Simulation summary

## intermetallic Pd7Ga in Fm-3m, No. 225
r²SCAN results
atomic volume: 14.8 Å³/atom

## intermetallic FeGaAl in Pmmm, No. 47
r²SCAN results
atomic volume: 15.4 Å³/atom

## RbTl2GeS3 in C2/m, No. 12
r2SCAN+rVV10 results
atomic volume: 28.7 Å³/atom

## sodium strontium aluminum phosphide NaSr2AlP3 in C2/m, No. 12
r²SCAN results
atomic volume: 24.0 Å³/atom

## intermetallic La3Rh2 in R-3, No. 148
r²SCAN results
atomic volume: 26.5 Å³/atom

## CuAu-I-type GaSb0.5As0.5
r²SCAN results
atomic volume: 25.7 Å³/atom

## vanadium boride V3B4 in Immm, No. 71
r²SCAN results
atomic volume: 8.4 Å³/atom
experiment: volume 8.52 Å³/atom (diffraction)

## potassium cobalt chloride K3CoCl5 in Pnma, No. 62
r2SCAN+U+rVV10 results
atomic volume: 27.1 Å³/atom

## intermetallic Y3Ni2Cu9 in Immm, No. 71
r²SCAN results
atomic volume: 15.2 Å³/atom

## ordered Sb2Te1.5Se1.5 in Cm, No. 8
r2SCAN+rVV10 results
atomic volume: 30.1 Å³/atom

## scandium nickel germanide Sc2Ni3Ge5 in Cmc2_1, No. 36
r²SCAN results
atomic volume: 15.1 Å³/atom

## K3LiPb4 in Cmcm
r²SCAN results
atomic volume: 36.6 Å³/atom

## paraelectric LiNbO3 in R-3c
r²SCAN results
atomic volume: 10.6 Å³/atom
experiment: volume 10.29 Å³/atom (diffraction)

## γ-Pb3V2O8
r2SCAN+rVV10 results
atomic volume: 14.3 Å³/atom
experiment: volume 16.27 Å³/atom (diffraction)

## CaGe in Cmcm
revTPSS results
atomic volume: 24.4 Å³/atom

## thorium carbide Th8C7 in Fm-3m, No. 225
r²SCAN results
atomic volume: 20.4 Å³/atom

## intermetallic La12Co6Ga in Im-3, No. 204
r²SCAN results
atomic volume: 27.4 Å³/atom

## ErOI in P4/nmm, No. 129
r2SCAN+rVV10 results
atomic volume: 23.0 Å³/atom

## KLi2FeO3 in Cmcm
r²SCAN results
atomic volume: 12.0 Å³/atom

## barium yttrium oxide Ba3Y4O9 in R32, No. 155
r2SCAN+rVV10 results
atomic volume: 16.9 Å³/atom

## alpha-quartz-type AlPO4
r²SCAN results
atomic volume: 12.9 Å³/atom
experiment: volume 12.88 Å³/atom (298 K, diffraction)

## iron aluminum germanide Fe3Al2Ge4 in Cmcm, No. 63
PBEsol results
atomic volume: 13.3 Å³/atom

## WSeS in P-6m2
vdW-DF3-opt2 results
atomic volume: 19.1 Å³/atom

## zirconium cobalt germanide ZrCo6Ge6 in P6/mmm, No. 191
r²SCAN results
atomic volume: 12.9 Å³/atom
experiment: volume 13.32 Å³/atom (diffraction)